DFT results

When CsI (Pm-3m) is measured, the band gap is 6.2 eV.
Q: What does GW (G0W0 from PBE) give for B2 caesium iodide?
A: The computed E_g (direct) is 5.583 eV.

Q: What does SevenNet-l3i5 (machine-learned potential) give for rhombohedral InAlO₃ (space group R-3c)?
A: The formation energy per atom is -2.19 eV atom⁻¹.

Task: estimate the HSE06@PBE result for TeMoO6 (space group P4mm).
Answer: computed E_g (direct) 3.050 eV

Task: estimate the DFT-PBE result for trigonal ZrTa (space group P-3m1).
Answer: formation energy per atom 0.26 eV atom⁻¹

Task: estimate the PET-OMAD-S (machine-learned potential) result for Cd4SSeTe2 (space group Pm).
Answer: bulk modulus K 47 GPa

Q: What does SevenNet-0 (machine-learned potential) give for TiSn3Te8 (space group R-3m)?
A: The formation energy per atom is -0.33 eV atom⁻¹.

When Mg2Sn (Fm-3m) is measured, the Debye temperature is 240 K.
Q: What does MACE-MPA-0 (machine-learned potential) give for antifluorite dimagnesium stannide (space group Fm-3m)?
A: The longitudinal acoustic velocity (polycrystalline average) is 4.521 km s⁻¹, the transverse acoustic velocity v_T in polycrystalline form is 2.478 km s⁻¹ and the θ_D from the mean sound velocity is 277.9 K.

Experiment gives RbI (Fm-3m) a highest zone-centre phonon of 76 cm⁻¹ (film, far-infrared transmission).
Q: What does RPBE give for CsCl-type rubidium iodide (space group Pm-3m) (-2% isotropic strain within the (001) plane) (remark: without LO-TO splitting)?
A: The top zone-centre optical mode is 43 cm^-1.

Task: estimate the DFT-PBEsol result for orthorhombic ordered Ge₀.₁₂₅Si₀.₈₇₅ (space group Pmm2) (+1.5% [100]/[010] shear strain).
Answer: computed band gap E_g 0.35 eV

Task: estimate the DFT (r2SCAN) result for trigonal HfZrSiO₆ (space group P3m1).
Answer: crystal density 7.360 g/cm^3, average nearest-neighbour interatomic distance 1.983 Å, lattice parameter along the a axis 3.562 Å, lattice parameter c 8.085 Å and ⟨d_NN⟩ (Si site, 8-fold coordination) 2.017 Å

Task: estimate the AM05 result for Hf2Sn3O10 (space group Cmmm).
Answer: hole eff. mass (directional harmonic avg.) 1.709 m0

Task: estimate the DFT-PBE result for orthorhombic Lu₃MnFe₂Sn₆ (space group Cmmm).
Answer: formation energy per atom -0.29 eV atom⁻¹